Simulation summary

tetragonal Ta3Nb [P42/mmc]; GGA-PBEsol; elastic constant C33: 267.2 GPa; elastic constant C44: 45.75 GPa; VRH Poisson's ratio: 0.375; speed of sound (longitudinal, polycrystalline): 4.301 km s⁻¹; transverse sound velocity vt of the polycrystalline aggregate: 1.922 km s⁻¹; Debye temperature ΘD from the average sound velocity: 246.0 K; vs experiment: Nb0.25Ta0.75 (alloy, Im-3m): Debye temperature = 260 K
tetragonal GaAg2Y3 [P4/mmm]; HSE; elastic constant C33: 107.8 GPa; elastic constant C44: 43.27 GPa; VRH Poisson's ratio: 0.273; speed of sound (longitudinal, polycrystalline): 4.233 km s⁻¹; transverse sound velocity vt of the polycrystalline aggregate: 2.365 km s⁻¹; Debye temperature ΘD from the average sound velocity: 272.7 K
trigonal GaSnAgF6 [P3]; rVV10; elastic constant C33: 31.48 GPa; elastic constant C44: 9.52 GPa; VRH Poisson's ratio: 0.300; speed of sound (longitudinal, polycrystalline): 2.908 km s⁻¹; transverse sound velocity vt of the polycrystalline aggregate: 1.554 km s⁻¹; Debye temperature ΘD from the average sound velocity: 215.4 K
tetragonal Al2Ni3Si [P4/mmm]; GGA-PBEsol; elastic constant C33: 230.2 GPa; elastic constant C44: 117.6 GPa; VRH Poisson's ratio: 0.324; speed of sound (longitudinal, polycrystalline): 6.712 km s⁻¹; transverse sound velocity vt of the polycrystalline aggregate: 3.428 km s⁻¹; Debye temperature ΘD from the average sound velocity: 507.7 K
Sr2CoAuC [P4/mmm]; GGA-PBEsol; elastic constant C33: 274.7 GPa; elastic constant C44: 17.96 GPa; VRH Poisson's ratio: 0.285; speed of sound (longitudinal, polycrystalline): 4.067 km s⁻¹; transverse sound velocity vt of the polycrystalline aggregate: 2.231 km s⁻¹; Debye temperature ΘD from the average sound velocity: 268.7 K
rhombohedral InYKCsCl6 [R3]; GGA-PBEsol; elastic constant C33: 16.55 GPa; elastic constant C44: 4.71 GPa; VRH Poisson's ratio: 0.377; speed of sound (longitudinal, polycrystalline): 2.748 km s⁻¹; transverse sound velocity vt of the polycrystalline aggregate: 1.220 km s⁻¹; Debye temperature ΘD from the average sound velocity: 127.6 K
trigonal Bi2MgO6 [P-31m]; GGA-PBEsol; elastic constant C33: 109.7 GPa; elastic constant C44: 45.70 GPa; VRH Poisson's ratio: 0.302; speed of sound (longitudinal, polycrystalline): 4.626 km s⁻¹; transverse sound velocity vt of the polycrystalline aggregate: 2.462 km s⁻¹; Debye temperature ΘD from the average sound velocity: 349.0 K
tetragonal ZnFr2H4 [I4/mmm]; SOGGA; elastic constant C33: 26.94 GPa; elastic constant C44: 10.25 GPa; VRH Poisson's ratio: 0.168; speed of sound (longitudinal, polycrystalline): 2.326 km s⁻¹; transverse sound velocity vt of the polycrystalline aggregate: 1.470 km s⁻¹; Debye temperature ΘD from the average sound velocity: 184.3 K
calcite-type magnesium carbonate, pressurized to 5 GPa; GGA-PBEsol; elastic constant C33: 173.9 GPa; elastic constant C44: 65.69 GPa; VRH Poisson's ratio: 0.269; speed of sound (longitudinal, polycrystalline): 8.687 km s⁻¹; transverse sound velocity vt of the polycrystalline aggregate: 4.886 km s⁻¹; Debye temperature ΘD from the average sound velocity: 780.8 K; vs experiment: MgCO3 (R-3c) at ambient pressure: C44 = 58.4 GPa (Brillouin scattering), Debye temperature = 746.8 K (single crystal, 298 K, from elastic constants, Hill average from single-crystal elastic constants, ultrasonic pulse); MgCO3 (calcite type, R-3c) at ambient pressure: Poisson's ratio = 0.251 (298 K, Hill average from measured single-crystal stiffnesses, ultrasonic pulse); MgCO3 (magnesite, R-3c) at ambient pressure: C33 = 156 GPa, longitudinal speed of sound = 8.2 km/s, transverse speed of sound = 4.75 km/s
hexagonal SrO (strontium oxide) [P63/mmc]; GGA-PBEsol; elastic constant C33: 163.7 GPa; elastic constant C44: 44.18 GPa; VRH Poisson's ratio: 0.347; vs experiment: SrO (cubic, Fm-3m): Poisson's ratio = 0.21 (polycrystal, 293 K)
hexagonal W2P3 [P-6m2]; HSE; elastic constant C33: 502.7 GPa; elastic constant C44: 111.9 GPa; VRH Poisson's ratio: 0.272; speed of sound (longitudinal, polycrystalline): 5.963 km s⁻¹; transverse sound velocity vt of the polycrystalline aggregate: 3.338 km s⁻¹; Debye temperature ΘD from the average sound velocity: 444.4 K
trigonal WHf2S3Te3 [P3m1]; r2SCAN+rVV10; elastic constant C33: 40.87 GPa; elastic constant C44: 13.20 GPa; VRH Poisson's ratio: 0.218
rhombohedral InTi2B6 [R-3m]; HSE; elastic constant C33: 397.3 GPa; elastic constant C44: 148.7 GPa; VRH Poisson's ratio: 0.188; speed of sound (longitudinal, polycrystalline): 9.233 km s⁻¹; transverse sound velocity vt of the polycrystalline aggregate: 5.724 km s⁻¹; Debye temperature ΘD from the average sound velocity: 895.1 K
tetragonal Ga3Ni2Co [P4/mmm]; AM05; elastic constant C33: 204.3 GPa; elastic constant C44: 107.5 GPa; VRH Poisson's ratio: 0.362; speed of sound (longitudinal, polycrystalline): 5.338 km s⁻¹; transverse sound velocity vt of the polycrystalline aggregate: 2.484 km s⁻¹; Debye temperature ΘD from the average sound velocity: 367.1 K
Ru4RhPt [P-6m2]; GGA-PBEsol; elastic constant C33: 593.7 GPa; elastic constant C44: 112.8 GPa; direction-averaged ωp: 7.101 eV; ωp (basal plane): 7.550 eV; ωp ∥ c: 6.105 eV; ρ0λ averaged over transport directions: 5.321 10⁻¹⁶ Ω m²
trigonal PdB [P-3m1]; GGA-PBEsol; elastic constant C33: 392.1 GPa; elastic constant C44: 69.97 GPa; VRH Poisson's ratio: 0.336; speed of sound (longitudinal, polycrystalline): 5.771 km s⁻¹; transverse sound velocity vt of the polycrystalline aggregate: 2.868 km s⁻¹; Debye temperature ΘD from the average sound velocity: 433.1 K
tetragonal CrHf4 [I4/m]; r²SCAN; elastic constant C33: 221.6 GPa; elastic constant C44: 39.22 GPa; VRH Poisson's ratio: 0.366; speed of sound (longitudinal, polycrystalline): 3.481 km s⁻¹; transverse sound velocity vt of the polycrystalline aggregate: 1.601 km s⁻¹; Debye temperature ΘD from the average sound velocity: 197.8 K
tetragonal Pd3NbMg2 [P4/mmm]; GGA-PBEsol; elastic constant C33: 159.4 GPa; elastic constant C44: 85.87 GPa; VRH Poisson's ratio: 0.304; speed of sound (longitudinal, polycrystalline): 5.068 km s⁻¹; transverse sound velocity vt of the polycrystalline aggregate: 2.691 km s⁻¹; Debye temperature ΘD from the average sound velocity: 358.9 K
tetragonal V2LaSi2C [P4/mmm]; r²SCAN; elastic constant C33: 259.5 GPa; elastic constant C44: 113.5 GPa; VRH Poisson's ratio: 0.206; speed of sound (longitudinal, polycrystalline): 7.421 km s⁻¹; transverse sound velocity vt of the polycrystalline aggregate: 4.518 km s⁻¹; Debye temperature ΘD from the average sound velocity: 596.6 K
trigonal Ir2LaSrP2 [P-3m1]; HSE; elastic constant C33: 137.7 GPa; elastic constant C44: 36.24 GPa; VRH Poisson's ratio: 0.341; speed of sound (longitudinal, polycrystalline): 4.390 km s⁻¹; transverse sound velocity vt of the polycrystalline aggregate: 2.156 km s⁻¹; Debye temperature ΘD from the average sound velocity: 260.8 K
trigonal IrSrNaH6 [P3m1]; GGA-PBEsol; elastic constant C33: 48.28 GPa; elastic constant C44: 6.93 GPa; VRH Poisson's ratio: 0.296; speed of sound (longitudinal, polycrystalline): 3.247 km s⁻¹; transverse sound velocity vt of the polycrystalline aggregate: 1.748 km s⁻¹; Debye temperature ΘD from the average sound velocity: 260.8 K
tetragonal MgRbH2F [P4/mmm]; CAM-B3LYP; elastic constant C33: 107.4 GPa; elastic constant C44: 47.11 GPa; VRH Poisson's ratio: 0.193; speed of sound (longitudinal, polycrystalline): 5.470 km s⁻¹; transverse sound velocity vt of the polycrystalline aggregate: 3.374 km s⁻¹; Debye temperature ΘD from the average sound velocity: 463.9 K
trigonal TiV2SiC4 [P3m1]; GGA-PBEsol; elastic constant C33: 315.2 GPa; elastic constant C44: 47.67 GPa; VRH Poisson's ratio: 0.348; speed of sound (longitudinal, polycrystalline): 8.438 km s⁻¹; transverse sound velocity vt of the polycrystalline aggregate: 4.070 km s⁻¹; Debye temperature ΘD from the average sound velocity: 606.2 K
trigonal NbWTiC3 [P3m1]; HSE; elastic constant C33: 593.3 GPa; elastic constant C44: 249.2 GPa; VRH Poisson's ratio: 0.222; speed of sound (longitudinal, polycrystalline): 8.164 km s⁻¹; transverse sound velocity vt of the polycrystalline aggregate: 4.878 km s⁻¹; Debye temperature ΘD from the average sound velocity: 736.8 K
rhombohedral Sc2S3 (scandium(III) sulfide) [R-3c]; r²SCAN; elastic constant C33: 136.3 GPa; elastic constant C44: 46.56 GPa; VRH Poisson's ratio: 0.307; speed of sound (longitudinal, polycrystalline): 6.921 km s⁻¹; transverse sound velocity vt of the polycrystalline aggregate: 3.651 km s⁻¹; Debye temperature ΘD from the average sound velocity: 438.7 K
tetragonal In5AlNi2Ru4 [I4/mmm]; GGA-PBEsol; elastic constant C33: 251.0 GPa; elastic constant C44: 88.01 GPa; VRH Poisson's ratio: 0.312; speed of sound (longitudinal, polycrystalline): 5.160 km s⁻¹; transverse sound velocity vt of the polycrystalline aggregate: 2.697 km s⁻¹; Debye temperature ΘD from the average sound velocity: 361.8 K
trigonal HfWSe3Te [P3m1]; r2SCAN+rVV10; elastic constant C33: 48.09 GPa; elastic constant C44: 10.56 GPa; VRH Poisson's ratio: 0.331
Hg2SiS4 [I-4]; GGA-PBEsol; elastic constant C33: 42.54 GPa; elastic constant C44: 21.93 GPa; VRH Poisson's ratio: 0.267; speed of sound (longitudinal, polycrystalline): 3.259 km s⁻¹; transverse sound velocity vt of the polycrystalline aggregate: 1.838 km s⁻¹; Debye temperature ΘD from the average sound velocity: 215.8 K
hexagonal B2Cl3I3 [P-6]; optPBE-vdW; elastic constant C33: 8.36 GPa; elastic constant C44: 1.49 GPa; VRH Poisson's ratio: 0.296
hexagonal CuHfP [P-6m2]; GGA-PBEsol; elastic constant C33: 241.4 GPa; elastic constant C44: 117.8 GPa; VRH Poisson's ratio: 0.276; speed of sound (longitudinal, polycrystalline): 5.378 km s⁻¹; transverse sound velocity vt of the polycrystalline aggregate: 2.993 km s⁻¹; Debye temperature ΘD from the average sound velocity: 407.2 K
tetragonal ZnNiLa2C [P4/mmm]; GGA-PBEsol; elastic constant C33: 234.4 GPa; elastic constant C44: 33.03 GPa; direction-averaged ωp: 4.235 eV; ωp (basal plane): 3.654 eV; ωp ∥ c: 5.205 eV; ρ0λ averaged over transport directions: 12.77 10⁻¹⁶ Ω m²
hexagonal AuCaSb [P63mc]; GAM (remark: doubtful: this method may have relaxed the cell to another structure than the given one); elastic constant C33: 46.07 GPa; elastic constant C44: 15.76 GPa